## CsAuI4O12 (C2), N substituting for O (site 3 of 6), 4.17% N
DD-RSH-CAM results
calculated largest eigenvalue gap in the neighborhood of the Fermi level: 5.072 eV
calculated HOMO-LUMO energy gap ΔEHL: 5.072 eV
total spin magnetic moment of the cell: 1 μ_B
max. atomic spin moment ms: 0.691 μ_B
experiment: undoped CsAuI4O12 (C2): band gap = 2.6 eV

## Na₃MgHP₂O₈ (P1̄)
HSEsol results
calculated largest eigenvalue gap in the neighborhood of the Fermi level: 6.911 eV
calculated HOMO-LUMO energy gap ΔEHL: 6.911 eV

## Tl₂SeBr₆ (I4/m), neutral selenium vacancy (VSe), simulation box of 36 atoms
DSH results
calculated largest eigenvalue gap in the neighborhood of the Fermi level: 2.633 eV
calculated HOMO-LUMO energy gap ΔEHL: 2.633 eV

## Cu2GaAlO4 (P-3m1), Sn substituting for Ga, 1 in 4
WC results
calculated largest eigenvalue gap in the neighborhood of the Fermi level: 0.654 eV
calculated HOMO-LUMO energy gap ΔEHL: 0.000 eV
experiment: undoped CuAl0.5Ga0.5O2 (alloy, R-3m): band gap = 2.84 eV (optical absorption)

## enargite-type copper(I) tetrathiophosphate, substitutional antimony on the sulfur site (SbS) (site 2 of 3), x_Sb = 3.12%
HISS results
calculated largest eigenvalue gap in the neighborhood of the Fermi level: 1.191 eV
total spin magnetic moment of the cell: 1 μ_B
max. atomic spin moment ms: 0.223 μ_B

## tetragonal calcium wolframate, substitutional iron on the tungsten site (FeW), x_Fe = 25%
PBE0 results
calculated largest eigenvalue gap in the neighborhood of the Fermi level: 4.262 eV
calculated HOMO-LUMO energy gap ΔEHL: 4.262 eV
total spin magnetic moment of the cell: 2 μ_B
max. atomic spin moment ms: 1.518 μ_B

## Al6As5Sb (C222), neutral As vacancy (site 2 of 3), 24-atom cell
LDA results
calculated largest eigenvalue gap in the neighborhood of the Fermi level: 0.251 eV
calculated HOMO-LUMO energy gap ΔEHL: 0.000 eV

## InAl₅As₆ (C2), substitutional magnesium on the indium site (MgIn), 1 in every 4 substituted
r2SCAN+SOC results
calculated largest eigenvalue gap in the neighborhood of the Fermi level: 1.702 eV
calculated HOMO-LUMO energy gap ΔEHL: 0.000 eV

## MgCdZnSe₃ (Imm2)
HSE results
calculated largest eigenvalue gap in the neighborhood of the Fermi level: 2.322 eV
calculated HOMO-LUMO energy gap ΔEHL: 2.322 eV

## Th3P4 (I-43d)
r²SCAN results
calculated largest eigenvalue gap in the neighborhood of the Fermi level: 0.531 eV
calculated HOMO-LUMO energy gap ΔEHL: 0.531 eV
experiment: band gap = 0.44 eV (experimental value quoted from Schoenes et al.)

## 1T-platinum disulphide, substitutional zinc on the platinum site (ZnPt), 1 in every 9 substituted
HSE results
remark: doubtful
calculated largest eigenvalue gap in the neighborhood of the Fermi level: 0.755 eV
total spin magnetic moment of the cell: 0.250 μ_B
max. atomic spin moment ms: 0.017 μ_B
experiment: undoped PtS2 (P-3m1): band gap = 0.95 eV (layer-type structure)

## GeSi₅ (R3)
GGA-PBEsol results
calculated largest eigenvalue gap in the neighborhood of the Fermi level: 0.288 eV
calculated HOMO-LUMO energy gap ΔEHL: 0.288 eV

## Sr₂SnO₂S₂ (C2/m)
DD-r2SCANH results
calculated largest eigenvalue gap in the neighborhood of the Fermi level: 4.283 eV
calculated HOMO-LUMO energy gap ΔEHL: 4.283 eV

## K₂HN₃C₃O₃ (Cmcm), substitutional arsenic on the carbon site (AsC) (site 2 of 2), 1 in every 6 substituted
SCAN+rVV10 results
calculated largest eigenvalue gap in the neighborhood of the Fermi level: 2.584 eV
calculated HOMO-LUMO energy gap ΔEHL: 0.803 eV
experiment: undoped K2HN3C3O3 (Cmcm): optical gap = 4.94 eV (UV absorption cut-off edge)

## In3GaSe4 (P-6m2), P substituting for Se (site 1 of 4), 1 in 24
DSH results
calculated largest eigenvalue gap in the neighborhood of the Fermi level: 0.630 eV
max. atomic spin moment ms: 0.222 μ_B

## Ge₂Si₃ (I4̄m2)
mTASK results
calculated largest eigenvalue gap in the neighborhood of the Fermi level: 1.171 eV
calculated HOMO-LUMO energy gap ΔEHL: 1.171 eV